1. Rb₂TiO₃ (P2₁/m, No. 11): DFT (r2SCAN) net magnetic moment 0.0 μB/atom
2. CdSiP₂ (Pna2₁, No. 33): r2SCAN+rVV10 lowest optical vibration at Γ 58 cm⁻¹, highest vibration at Γ, with the longitudinal shift 521 cm⁻¹
3. NbNi5Ga4 (P63/mmc): DFT (r2SCAN) shear modulus 58 GPa, Young's modulus 156 GPa
4. Zn₂NiGeO₅ (Cm, No. 8): DFT (r2SCAN) volume 10 Å³/atom
5. LaI (R3̄m, No. 166): r2SCAN+rVV10 volume 33 Å³/atom; vs experiment: LaI (P63/mmc): volume = 32.46 Å³/atom (diffraction)
6. Li₄TiAl₂ (I4/mmm, No. 139): DFT (r2SCAN) volume 17 Å³/atom
7. ordered Ba₀.₅Sr₀.₅Mg₂ (P6₃mc, No. 186), wavelength: 633, thickness: 10: PBE, for the best-conducting or the mean polarisation energy of the lowest plasmon for the best-conducting or the mean polarisation 8.76 eV
8. spinel ZnAl₂Se₄: r2SCAN+rVV10 net magnetic moment 0.0 μB/atom
9. Li₂PdAl (F4̄3m, No. 216): DFT (r2SCAN) density 4.38 g/cm³, energy above competing phases 2 meV/atom, cohesive energy 3.23 eV/atom, states at Fermi level 0.35 per eV per atom
10. Pb3BiCuSnTe6 (P63): DFT-PBEsol formation energy -0.2 eV/atom
11. CsRh₂P₂ (I4/mmm, No. 139): DFT (r2SCAN) density 5.96 g/cm³, energy above competing phases -115 meV/atom, cohesive energy 4.54 eV/atom, states at Fermi level 0.27 per eV per atom
12. PbBI₅ (I4̄, No. 82): r2SCAN+rVV10 mean electron effective mass 0.58 m_e
13. K₂PbO₂ (P1̄, No. 2): derived from HSE06 and from r2SCAN's bands fitted to HSE06's (with spin-orbit coupling) computed band gap with spin-orbit coupling 2.72 eV
14. KYPt₂Sb₂ (P6₃/mmc, No. 194): DFT-PBEsol volume 25 Å³/atom
15. Ta₃Be₂ (P4/mbm, No. 127), wavelength: 633, thickness: 10: DFT-PBE least plasma energy over polarisations 4.00 eV, reflectance at 633 nm 49 %, plasmonic quality −ε1/ε2 at 633 nm 0.10, lightness L* 72, redness a* 4, yellowness b* 0.00
16. SnS2O6F2 (P21/c): r2SCAN+rVV10 net magnetic moment 0.0 μB/atom